Calculations on MgIrP (space group Pnma, No. 62) with DFT (r2SCAN) yield a unit-cell parameter a of 6.386 Å, a unit-cell edge length b of 3.887 Å and a length of lattice vector c of 7.157 Å. Calculations on ZrIn3 (space group I4/mmm, No. 139) with DFT (r2SCAN) yield a unit-cell parameter a of 4.255 Å, a length of lattice vector c of 9.886 Å, a theoretical density of 8.084 g/cm^3, an average nearest-neighbor distance of 3.009 Å and a separation of the closest pair of atoms of 3.009 Å. Experimentally, it has a = 4.238, c = 9.786 Å.